Within r²SCAN, KSrCO3F (space group No. 187) is found to have a minimum optical phonon frequency ω_min at the Γ point (imaginary modes negative) of 65.83 1/cm, a relative permittivity εr (electronic contribution, averaged over directions) of 2.249, an isotropically averaged refractive index n(λ → ∞) of 1.500 and a refractive index difference ne − no of -0.109. In experiments on KSrCO3F (P-6m2), the size of the birefringence is 0.1049 (at 1064 nm, refractive indices measured at five wavelengths).
CoCu2Al3 (space group No. 42) was studied in PBE, where its N(E) within ~0.2 eV of EF equals 0.488 states/eV per atom.
MoMnHgAl9 (space group No. 187) was studied in MACE-MPA-0 (machine-learned potential), where its enthalpy of formation equals 0.0 eV per atom.
HfNbCN (space group No. 123) ((001) biaxial strain, ε∥ = +1.5%, ε⊥ = 0) was studied in PBEsol, where its N(E) within ~0.2 eV of EF equals 0.357 states/eV per atom, its average Fermi velocity equals 7.920 10⁵ m/s, its E(ε) − E(0) equals 11.73 meV/atom and its avg. in-plane stress (+ = tension) equals 10.95 GPa.
TiCl4 (titanium(IV) chloride) (space group No. 13) was studied in MACE-MPA-0+D3(BJ) (machine-learned potential), where its mean atomic volume equals 26 A^3/atom. Experimentally, TiCl4 (P21/c) has a volume of 29.62 Å³/atom (150 K, diffraction).
Within PBE, ordered Zr0.8Ti0.2N (space group No. 166) is found to have a N(E) within ~0.2 eV of EF of 0.348 states/eV per atom.
Within SevenNet-l3i5+D3(BJ) (machine-learned potential), InN (space group F-43m) (remark: without LO-TO splitting) is found to have a top zone-centre optical mode of 441 1/cm. In experiments on InN (F-43m), the highest zone-centre phonon is 457 cm⁻¹ (film, Raman scattering).
Within LDA, YCd4BiO4 (space group No. 123) is found to have a Voigt–Reuss–Hill shear modulus of 26.41 GPa, a Hill Young's modulus EH of 72.12 GPa, a C11 of 136.9 GPa, a C12 of 98.11 GPa, a C13 of 59.91 GPa and a C33 of 111.2 GPa.
ordered In0.5Ga0.5Sb (space group No. 156) ((0001) biaxial strain, ε = +1%) was studied in PBE, where its mean atomic volume equals 34 A^3/atom.
Nb2O5 (space group Pmmn) was studied in PBEsol, where its unit-cell parameter a equals 3.819 angstrom, its b equals 12.89 angstrom, its c-axis lattice parameter equals 3.953 angstrom, its crystal density equals 4.536 g/cm3 and its nearest-neighbor distance averaged over all atoms equals 1.860 angstrom. Measurements on Nb2O5 (phase not stated) find a density of 4.47 g/cm³ (theoretical (fully dense)).
ordered Sn0.25Ge0.25Si0.5O2 (space group No. 47) was studied in PBEsol, where its enthalpy of formation equals -2.1 eV per atom.
Within PBE, Sn2Si5Ge (space group P3m1) (+0.5% uniaxial strain along [11-20]) is found to have a N(E) within ~0.2 eV of EF of 0.061 states/eV per atom.
LaAgHf2O6 (space group No. 123) was studied in PBE, where its mean atomic volume equals 14 A^3/atom.
SrO2 (strontium peroxide) (space group No. 65) (under an applied pressure of 4 GPa) was studied in PET-OMat-S (machine-learned potential), where its mean atomic volume equals 14 A^3/atom. In the lab, SrO2 (I4/mmm) at ambient pressure shows a volume of 13.76 Å³/atom (diffraction).
Within MEAM (force field), rock-salt aluminum nitride ((111) biaxial strain, ε = -0.8%) is found to have a minimum optical phonon frequency ω_min at the Γ point (imaginary modes negative) of 464.5 1/cm.
Within PBE, a two-dimensional structure of AsSbSeTe2 is found to have a minimum optical phonon frequency ω_min at the Γ point (imaginary modes negative) of 44.15 1/cm.
SrPbO3 (space group Pm-3m) was studied in AM05, where its mean atomic volume equals 16 A^3/atom. In experiments on SrPbO3 (Pnma), the volume is 14.54 Å³/atom (diffraction).
PrBi2O4I (space group No. 123) (uniaxial [100] strain of +1%, laterally clamped) was studied in PBEsol, where its nearest-neighbor distance averaged over all atoms equals 2.449 angstrom, its shortest Bi nearest-neighbour distance equals 2.257 angstrom and its maximum distance from Bi to its first-shell neighbors equals 2.268 angstrom.
Within r²SCAN, ZrTa2C3 (space group P21/m) is found to have a mean atomic volume of 12 A^3/atom.
AlNbO4 (aluminium niobate) (space group No. 115) was studied in mBJ, where its calculated band-gap energy equals 2.9 eV.
Within PBEsol, a two-dimensional structure of In2Ga4Se3S3 is found to have a unit-cell parameter a of 3.738 angstrom, a b of 19.45 angstrom, a nearest-neighbor distance averaged over all atoms of 2.401 angstrom, a distance between the outermost atomic planes of 4.960 angstrom and a maximum distance from Ga to its first-shell neighbors of 2.601 angstrom.
Within r²SCAN, Y3Pd4 (space group R-3) is found to have a mean atomic volume of 21 A^3/atom.
Within LDA, ordered TiNCl0.5Br0.5 (space group No. 25) ((001) biaxial strain, ε∥ = +1.5%, ε⊥ = 0) is found to have an E(ε) − E(0) of 6.447 meV/atom and an avg. in-plane stress (+ = tension) of 3.977 GPa.
Within GW (G₀W₀@PBE), KLi2BN2 (space group No. 139) ((110) biaxial strain, ε = +1.5%) is found to have a calculated direct band gap of 5.700 eV.
Within PBE+D3(BJ), ordered Sn1.5Ge0.5SiN4 (space group No. 6) ((010) biaxial strain, ε = -1.6%) is found to have a mean atomic volume of 14 A^3/atom.
Within LDA, Ge2SbAlTe5 (space group P3m1) is found to have a minimum optical phonon frequency ω_min at the Γ point (imaginary modes negative) of 12.49 1/cm.
Within PBEsol, NbWS4 (space group No. 164) (remark: doubtful) is found to have a N(E) within ~0.4 eV of EF of 0.348 states/eV per atom.
LaAlSi (space group No. 109) ((001) biaxial strain, ε = +2.4%) was studied in LDA (remark: doubtful), where its E(ε) − E(0) equals 11.20 meV/atom.
GaAl2InO6 (space group R3) was studied in r²SCAN, where its calculated band-gap energy equals 4.0 eV.
Within PBEsol, Hf5SnN6 (space group No. 12) is found to have a mean atomic volume of 12 A^3/atom.
InAl2N3 (space group Cc) (-1.5% biaxial strain in the (001) plane) was studied in SevenNet-l3i5 (machine-learned potential), where its mean atomic volume equals 12 A^3/atom.
HfNb3Si3Ge (space group No. 6) was studied in PBE, where its mean atomic volume equals 16 A^3/atom.